DFT-r2SCAN gives trigonal Te (space group P3221) (+3.6% uniaxial strain along [0001]) (remark: without LO-TO splitting) an ω_max(Γ) of 135 cm⁻¹. In the lab, unstrained Te (hexagonal (trigonal) tellurium, P3121) shows a highest zone-centre phonon of 141.1 cm⁻¹ (Raman).
PET-MAD-S 1.6 (machine-learned potential) predicts that MoTi (space group R-3m, no. 166) (remark: doubtful: it relaxed to a cell whose proportions differ from the given one's by over 8%) has a V/N of 16 Å³/atom.
PW91 gives Ta2NbWO8 (space group P2/m) a V/N of 12 Å³/atom.
DFT-PBE gives Al2NiCo (space group P4/mmm, no. 123) a V/N of 12 Å³/atom.
GFN1-xTB (tight binding) gives Al2InPAs2 (space group Imm2, no. 44) ((010)-plane biaxial strain: +1.2%) a ΔE vs. the undeformed cell of 2.285 meV atom⁻¹ and a mean biaxial stress (tension positive) of 1.310 GPa.
DFT (LDA) gives ordered Sn0.2Si0.3Ge0.5 (space group Imm2, no. 44) a calculated minimum direct band gap of 0.377 eV.
PBE+D3(BJ) predicts that Sn2Pt2S7Se (space group Cm) (+1.5% uniaxial strain along [100]) has a V/N of 21 Å³/atom.
MACE-MPA-0 (machine-learned potential) predicts that MnPtSb (space group I-4m2, no. 119) (remark: not the ground state; doubtful) has a K0 of 112 GPa.